Computed values

DFT (r2SCAN) gives the Zr-Cu-Ga compound ZrCuGa₂ (space group P4/nmm) a volume per atom of 17 Å³/atom. optB88-vdW predicts that Ni₄BiP₃Te₄ (space group P3m1) (remark: doubtful: it includes the strain energy of another functional's geometry) has an alloy formation enthalpy from the P3m1 parent compounds NiPTe and NiBiTe of 4.800 meV per atom. hybrid DFT (HSE06) gives CaTiGa (space group P4/nmm) (remark: without LO-TO splitting) a highest phonon wavenumber at q = 0 (without LO–TO splitting) of 257 1/cm. r2SCAN+D3(BJ) gives BaMgPH (space group P63mc) (-3% biaxial strain in the (0001) plane) a calculated band gap of 1.3 eV. DFT (LDA) gives the strontium magnesium sulfide Sr₂MgS₃ (space group P-3m1) an E_f of -2.0 eV/atom. DD-r2SCANH predicts that Be₂Zn₃CdSe₂Te₄ (space group C2) has a calculated band gap of 2.5 eV. hybrid DFT (HSE06) gives the potassium barium silver bromide KBa₂AgBr₆ (space group R3) a calculated band gap of 4.5 eV. hybrid DFT (HSE06) gives the mercury zinc sulfide HgZnS₂ (space group P3m1) (remark: without LO-TO splitting) a highest phonon wavenumber at q = 0 (without LO–TO splitting) of 331 1/cm. DFT (r2SCAN) gives baddeleyite-type TaNO (+2% biaxial strain in the (001) plane) a volume per atom of 11 Å³/atom. As measured, unstrained TaNO (P21/c) has a volume of 10.76 Å³/atom (diffraction). PET-OMat-S (machine-learned potential) gives MnCo2Pd (space group P4mm) (at 9 GPa) a lowest optical phonon frequency at Γ (imaginary shown as negative) of 121.0 1/cm. rev-vdW-DF2 gives LaRh2B2O (space group I4/mmm) a volume per atom of 13 Å³/atom. DFT (r2SCAN) predicts that the copper silicide Cu₄Si (space group I4/m) (+2.25% uniaxial strain along [001], other dimensions held) has a calculated band gap of 0.0 eV. HSE06+BSE predicts that the barium aluminum tantalum oxide Ba₂AlTaO₆ (space group Fm-3m) (at 2 GPa) has a binding energy of the lowest zero-momentum exciton of 0.756 eV and a RI at 589 nm (incl. excitons) of 2.203. vdW-DF-cx predicts that Mg₂Ge₄S₃Se₃ (space group Cm) (remark: doubtful: it includes the strain energy of another functional's geometry) has an E_f of -0.6 eV/atom. DFT (r2SCAN) gives the Fe-Co-Pd compound Fe₃CoPd₂ (space group P4/mmm) an elastic stiffness c13 of 156.5 GPa, an elastic stiffness c33 of 247.6 GPa, an elastic stiffness c44 of 102.3 GPa, a max. atomic spin moment m_s of 3.337 μB, a ν_H of 0.316 and a longitudinal wave velocity of the polycrystalline aggregate of 5.495 km/s. DFT (r2SCAN) gives GeSi₂C₂Sn (space group P3m1) (+3.6% shear strain between [1-100] and [11-20]) a calculated band gap of 0.0 eV. hybrid DFT (HSE06) predicts that FrLiCdTeSe (space group C2221) has a calculated band gap of 2.3 eV. DFT (PBEsol) gives the Rh-Ni-Co compound RhNi₂Co₃ (space group P4/mmm) a near-Fermi-level density of states (DOS, window half-width ≈ 0.2 eV) of 1.326 states/eV per atom, a spin polarisation in the vicinity of the Fermi level of -54.57 %, a polycrystalline shear modulus in the Voigt-Reuss-Hill approximation of 120.5 GPa, a Young's modulus E in the Hill approximation of 308.9 GPa, an elastic stiffness c11 of 432.1 GPa and an elastic stiffness c12 of 100.9 GPa. rVV10 gives YAuSTe (space group R-3m) a lowest optical phonon frequency at Γ (imaginary shown as negative) of 22.06 1/cm. DFT (PBEsol) predicts that InGaBAlAs₄ (space group Pm) has a lowest optical phonon frequency at Γ (imaginary shown as negative) of 43.49 1/cm. DFT (r2SCAN) gives ZrNbGe₂Sb₂ (space group P4mm) (-3% biaxial strain in the (001) plane) a near-Fermi-level density of states (DOS, window half-width ≈ 0.2 eV) of 0.255 states/eV per atom, a strain-induced change in total energy of 28.92 meV per atom and a half-trace of the in-plane stress tensor (compression negative) of -7.918 GPa. hybrid DFT (HSE06) gives the Zr-Ta-Ru compound ZrTaRu₂ (space group P4/mmm) (remark: doubtful: it includes the strain energy of another functional's geometry) an E_f of -0.7 eV/atom. DFT (LDA) predicts that the niobium molybdenum silicide Nb₂MoSi₆ (space group C222) has a volume per atom of 14 Å³/atom. PET-OMat-S (machine-learned potential) predicts that ZrCoNiZn (space group F-43m) has a polycrystalline shear modulus in the Voigt-Reuss-Hill approximation of 36.83 GPa, a Young's modulus E in the Hill approximation of 101.7 GPa, an elastic stiffness c11 of 160.8 GPa, an elastic stiffness c12 of 132.2 GPa, an elastic stiffness c44 of 67.99 GPa and a ν_H of 0.380.